Simulation summary

PtSbSe (P213) | PBE | density 9.89 g/cm³ | energy above competing phases 10 meV/atom | cohesive energy 4.04 eV/atom | states at Fermi level 0.46 per eV per atom
Bi2O2S (Pnnm) | HSE06 | computed least direct gap 2.09 eV | density 8.96 g/cm³ | energy above competing phases -3 meV/atom
AgCrF5 (C2/c) | r²SCAN+U | density 4.32 g/cm³ | energy above competing phases 23 meV/atom
Na2MgMn2O6 (R-3) | r²SCAN+U | magnetic moment 0.55 μB/atom
Na3Fe2O6 (C2) | r²SCAN | volume 10.7 Å³/atom
CsCu2F5 (I41md) | a study of an altermagnet's splitting in HSE06 (with r²SCAN+rVV10's k-mesh correction) (remark: from a coarse k-mesh) | mean altermagnetic splitting in HSE06 0.057 eV
YVS3 (R3c) | a learned potential, on a structure that the potential relaxed and DFT didn't | volume by a learned potential, on a structure that it relaxed and DFT didn't 20.48 Å³ per atom | formation energy by a learned potential, on a structure that it relaxed and DFT didn't -1.639 eV per atom | energy above rivals by a learned potential, on a structure that it relaxed and DFT didn't 138 meV per atom
LuSBr (Pmmn), gap: HSE06, wavelength: 589, thickness: 500 | an independent-particle absorption spectrum (r²SCAN+D4, shifted to HSE06's gap) | computed height of the onset of absorption above the band gap 0.65 eV | spread of the onset of absorption between polarisations 0.13 eV | absorption coefficient at 589 nm 0.00 per μm | limiting solar efficiency of a film 500 nm thick 0.0 % | refractive index at 589 nm 2.19 | birefringence at 589 nm 0.146
CsMnHP3O10 (C2) | r²SCAN | largest atomic moment 3.30 μB | magnetisation 0.00 T | lead of parallel spins over the best other order -1 meV per magnetic atom
BaCuTiS3 (Cmcm) | r²SCAN | bulk modulus 68 GPa
CsCd2TlP2 (P4/nmm) | r²SCAN+rVV10 | formation energy -0.25 eV/atom
Ba3Fe2RhO9 (R-3m) | r²SCANh | density 6.41 g/cm³
Ca2Ir2In (C2/c) | r²SCAN | volume 22.4 Å³/atom
Na3Mn2O5 (P1) | r²SCAN+U | density 4.11 g/cm³
KCuTiSe3 (Cmcm) | PBE | magnetic moment 0.00 μB/atom
NaCuMn2F8 (P2) | r²SCAN | magnetic moment 0.67 μB/atom
Pd2HgSb2 (P21/m), without spin polarization | r²SCAN+rVV10 | bulk modulus 80 GPa
CuMn2(HAsO4)2(OH)2 (P21/c) | HSE06 | computed least direct gap 2.66 eV
V2FeB6 (R-3m) | PBE | largest atomic moment 1.31 μB | magnetisation 0.00 T | size of the spin polarisation at Fermi level 0.0 % | lead of parallel spins over the best other order -19 meV per magnetic atom
K3AlH6 (P21/c) | r²SCAN | magnetic moment 0.00 μB/atom
ZnMnSe2 (Pna21) | r²SCAN+rVV10 | largest altermagnetic splitting 0.11 eV | mean altermagnetic splitting 0.012 eV | lead of the best altermagnetic order over the best other 17.4 meV per magnetic atom
Cs3Cu3As2 (R-3m) | HSE06 | computed least direct gap 2.05 eV | density 4.91 g/cm³ | energy above competing phases -51 meV/atom
cubic Hf3N4 (I-43d) | r²SCAN+rVV10 | density 13.15 g/cm³ | energy above competing phases 63 meV/atom | cohesive energy 7.49 eV/atom [lab value: density = 13.06 g/cm³ (cubic (c-Hf3N4))]
Mn2O2(SeO4) (C2) | r²SCAN, quasi-harmonic to first order | mean linear thermal expansion at 300 K by r2SCAN 9.8 10⁻⁶/K | mean linear thermal expansion from 300 to 1000 K by r2SCAN 11.0 10⁻⁶/K | mean Grüneisen parameter at 300 K by r2SCAN 0.59 | thermal pressure coefficient at 300 K by r2SCAN 1.54 MPa/K
Ge3O4F4 (P21/c) | r²SCAN+rVV10 | density 5.31 g/cm³ | energy above competing phases 10 meV/atom | cohesive energy 4.67 eV/atom
ScTi3N5 (Cm) | an optimally tuned hybrid (PBE-based) | computed excess of the least direct gap over the band gap, by the optimally tuned hybrid 0.44 eV | tuned share of exact exchange at short range 11.3 % | spread of the Wannier function that it's tuned on 1.89 Å²
Co2AlSi2 (P-3m1) | r²SCAN | density 5.55 g/cm³ | energy above competing phases 7 meV/atom | cohesive energy 4.93 eV/atom | states at Fermi level 0.28 per eV per atom
YAuSn (P63mc) | r²SCAN+rVV10 | volume 23.2 Å³/atom [lab value: volume = 22.87 Å³/atom (diffraction)]
NaLi2NbO4 (Pc) | HSE06 | volume 12.7 Å³/atom
Li3CoO2(O2)2 (R-3m) | r²SCAN+U | volume 8.4 Å³/atom
Fr5Pb2F9 (I4/mmm) | r²SCAN | formation energy -2.70 eV/atom
GdIr4Sn (F-43m) | r²SCAN | formation energy -0.33 eV/atom